WMo in Ama2, +2.4% uniaxial strain along [010]
functional: PBE
mean atomic volume: 16 A^3/atom

MgIr6Ga6 in P6/mmm
functional: PBEsol
mean atomic volume: 16 A^3/atom

Au3CuSn4 in C2/m, +1% biaxial strain in the (001) plane
functional: r2SCAN
mean atomic volume: 22 A^3/atom

Ni₆MgAlC₂ in #123, at 5 GPa
functional: AM05
mean atomic volume: 10 A^3/atom

ordered ZnSn₀.₅Ge₀.₅O₃ in #146, +1.5% biaxial strain in the (10-10) plane
functional: PBE
mean atomic volume: 11 A^3/atom

fcc Li
functional: PBEsol
mean atomic volume: 20 A^3/atom
expt.: volume = 21.35 Å³/atom (diffraction)

Au₃In in #164
functional: vdW-DF
mean atomic volume: 21 A^3/atom
expt.: Au3In (Pmmn): volume = 17.98 Å³/atom (diffraction)

BiCl₃ in #221, +1% biaxial strain in the (001) plane
functional: PET-MAD-S 1.6 (machine-learned potential)
mean atomic volume: 40 A^3/atom
expt.: unstrained BiCl3 (Pna21): volume = 27.58 Å³/atom (diffraction)

SnSSe in #160
functional: r2SCAN+D3(BJ)
mean atomic volume: 24 A^3/atom

ordered Ta₀.₅Nb₀.₅WS₄ in #1, -3% biaxial strain in the (100) plane
functional: PBE+D3(BJ)
remark: doubtful: it relaxed to a cell whose proportions differ from the given one's by over 8%
mean atomic volume: 17 A^3/atom

TaSi₃Ge₄ in #215
functional: revTPSS
mean atomic volume: 23 A^3/atom

NiFe in #166
functional: PBE
mean atomic volume: 11 A^3/atom
expt.: NiFe (P4/mmm): volume = 11.49 Å³/atom (diffraction)

GaNbSe₄ in #10, +0.8% biaxial strain in the (100) plane
functional: PBE+D3(BJ)
mean atomic volume: 22 A^3/atom

hexagonal Pt₂Si, -1.2% biaxial strain in the (0001) plane
functional: PW91
mean atomic volume: 15 A^3/atom
expt.: unstrained Pt2Si (I4/mmm): volume = 15.49 Å³/atom (diffraction)

W3MoSi8 in C2/m
functional: SevenNet-0 (machine-learned potential)
mean atomic volume: 14 A^3/atom

MoSSe in #187, +2% biaxial strain in the (0001) plane
functional: GFN1-xTB (tight binding)
remark: doubtful: it relaxed to a cell whose proportions differ from the given one's by over 8%
mean atomic volume: 20 A^3/atom

GeSi₃C₃Sn in #6
functional: PET-OMat-S (machine-learned potential)
mean atomic volume: 14 A^3/atom

ordered LiTa₀.₅Nb₀.₅O₃ in #146, +0.8% biaxial strain in the (0001) plane
functional: LDA
mean atomic volume: 10 A^3/atom

BaO in #129
functional: PBE+D3(BJ)
mean atomic volume: 20 A^3/atom

ordered CdS₀.₂₅Se₀.₂₅Te₀.₅ in #123
functional: SevenNet-l3i5 (machine-learned potential)
mean atomic volume: 26 A^3/atom

SnO₂ in #154
functional: PBEsol
mean atomic volume: 16 A^3/atom
expt.: SnO2 (P42/mnm): volume = 11.91 Å³/atom (diffraction)

Sc4CuAgAl2 in P4/mmm, +1% biaxial strain in the (001) plane
functional: LDA
mean atomic volume: 18 A^3/atom

Mo₃ReS₄Se₄ in #156, -1% biaxial strain in the (0001) plane
functional: PBE+D3(BJ)
mean atomic volume: 18 A^3/atom

ordered Sc₀.₅In₀.₂₅Al₀.₂₅N in #65
functional: PET-OMat-S (machine-learned potential)
mean atomic volume: 11 A^3/atom

Sr2HfTiO6 in Amm2, +3% biaxial strain in the (001) plane
functional: PBEsol
mean atomic volume: 13 A^3/atom

GeSi2O6 in C2, +1% biaxial strain in the (010) plane
functional: PET-OMat-S+D3(BJ) (machine-learned potential)
mean atomic volume: 13 A^3/atom

CuS in #216
functional: r2SCAN+D3(BJ)
mean atomic volume: 17 A^3/atom
expt.: CuS (P63/mmc): volume = 17.04 Å³/atom (diffraction)

Sr2TiSnO6 in Fm-3m
functional: PBEsol
mean atomic volume: 13 A^3/atom

L12 MnPt₃
functional: MS2
mean atomic volume: 15 A^3/atom
expt.: volume = 14.80 Å³/atom (diffraction)

BaAgBi in #194, at 1.5 GPa
functional: r2SCAN
mean atomic volume: 32 A^3/atom
expt.: BaAgBi (P63/mmc) at ambient pressure: volume = 32.39 Å³/atom (diffraction)

Ni2GeSi in Pmn21
functional: PBEsol
mean atomic volume: 12 A^3/atom

beta-Li₂SO₄ in #14
functional: PBEsol
mean atomic volume: 12 A^3/atom
expt.: volume = 11.70 Å³/atom (diffraction)